First-principles data

CaZn2AsBi [P3m1] was studied in optB88-vdW, where its density of states N(E) averaged over approximately E_F ± 0.4 eV equals 0.086 states/eV per atom.
Within PBEsol, WNb3O8 [C2/m] is found to have a length of lattice vector a of 9.891 Å, a b of 5.640 Å, a length of lattice vector c of 4.939 Å, a mass density of 7.117 g/cm^3, an avg. NN distance r_NN of 1.999 Å and a β angle of the conventional unit cell of 90.21 °.
Within PBE+U, CoK3F6 [Fm-3m] is found to have a maximum local spin moment of 3.233 μ_B.
Within AM05, a sheet of MoWS4 [C2/m] (1 layer) is found to have an ionization energy of 5.87 eV.
Within PBE+D3(BJ), W-site Bi (next to 3 S and 3 Te) in MoWS3Te [P3m1] (on 1 of 6 sublattice sites) is found to have a length of lattice vector a of 3.255 Å, a length of lattice vector c of 25.27 Å, a mean distance between the dopant and its 6 nearest neighbours of 2.898 Å and a per-atom volume change ΔV/V_0 of 2.819 %.
In-site Ti in InScN2 [R-3m] (+1.6% equibiaxial strain in (0001) ∥ cubic {111}, replacing 1 in every 7) was studied in MACE-MPA-0 (machine-learned potential), where its substitution energy E_sub equals -3.45 eV.
Within vdW-DF-cx, CuO [P42/mmc] is found to have a density of states N(E) averaged over approximately E_F ± 0.2 eV of 0.559 states/eV per atom and a Fermi-surface average of v_F of 2.957 10⁵ m/s.
Experiment gives ZrO2 (monoclinic, P21/c) a mean surface energy of 2.9 J/m² (surface enthalpy, hydrated surface, averaged over facets, calorimetry on nanoparticles). Within SevenNet-l3i5+D3(BJ) (machine-learned potential), ferroelectric orthorhombic ZrO2(010) (slab thickness = 10.1 Å) is found to have a specific surface energy of 1.95 J m⁻².
Within RPBE, the (001) surface of Ni3Al4 [C2/m] (4.5 Å film) is found to have a vacuum work function of 4.01 eV.
The (11-20) surface of HgZnSSe [P3m1] (10.1 Å film) was studied in rSCAN, where its electron affinity χ equals 4.54 eV.
As measured, ZnSe (phase not stated) has an ionisation energy of 6.82 eV (photothreshold). wurtzite ZnSe(10-10) [P63mc] (slab thickness = 7.0 Å) was studied in PBEsol, where its ionization energy equals 5.80 eV.
Within PBE, a neutral C vacancy defect (next to 3 Nb and 3 W) in WNb2TaC2 [P3m1] (24-site supercell) is found to have a density of states N(E) averaged over approximately E_F ± 0.4 eV of 0.569 states/eV per atom.
Within LAK, Mn-site Hf in MnB2 [P6/mmm] (on 1 of 8 sublattice sites) (remark: doubtful: it includes the strain energy of another functional's geometry) is found to have a substitution energy E_sub of -1.33 eV.
Within PBEsol, AuScSi [P-62m] is found to have a density of states N(E) averaged over approximately E_F ± 0.4 eV of 0.268 states/eV per atom.
Within PBE, a neutral Si vacancy defect (site 2 of 4) in SiGe [P3m1] (32-site supercell) (remark: doubtful: the cell, or its vacuum, may be too small for this result) is found to have a mean outward relaxation of the nearest neighbours around the defect of 0.218 Å and a maximum atomic displacement in the host lattice of 0.873 Å.
CoTiSi(100) [Pnma] (slab thickness = 12.2 Å) was studied in r2SCAN, where its vacuum work function equals 4.89 eV.
Within PBE, MgAg [R-3m] is found to have a density of states N(E) averaged over approximately E_F ± 0.2 eV of 0.306 states/eV per atom.
Within PBE, Bi2Pt2ScLu [R3m] is found to have a lowest zone-centre optic mode frequency (negative when imaginary) of 57.50 cm^-1.
In the lab, MgSiN2 (Pna21) shows a smallest direct gap of 6.35 eV (film, optical transmittance). Within HSE06@PBE, MgSiN2(11-20) [P3m1] (slab thickness = 4.7 Å) is found to have a calculated minimum direct energy gap of 2.794 eV.
Within r²SCAN0, Na2LiN3O6 [Imm2] (remark: doubtful: it includes the strain energy of another functional's geometry) is found to have a NaNO2–LiNO2 mixing energy (Imm2 endmembers as reference) of 10.32 meV per atom.
Within r2SCAN, the (110) surface of RuFe2Ni [P4/mmm] (8.4 Å film) (remark: doubtful: the cells may differ in a second way, such as a distortion that only some of them made, so their differences needn't come from the stated change) is found to have a magnetization M of 1.78 Bohr magnetons per atom.
Bi substituting for W (site 1 of 2) in a sheet of W2MoS6 (25% Bi) was studied in LDA, where its vacuum work function equals 5.75 eV.
matlockite-type BaFCl [P4/nmm] was studied in PBE (remark: doubtful), where its hole effective mass m_h* harmonically averaged over directions equals 1.679 m₀.
Within LDA, YSbO4 [P2/c] (remark: doubtful: it includes the strain energy of another functional's geometry) is found to have an E_form of -2.70 eV per atom.